First-principles data

## rock-salt TiC (Fm-3m)
DFT-PBEsol results
volume: 10 Å3/atom
measured: volume = 10.13 Å³/atom (diffraction)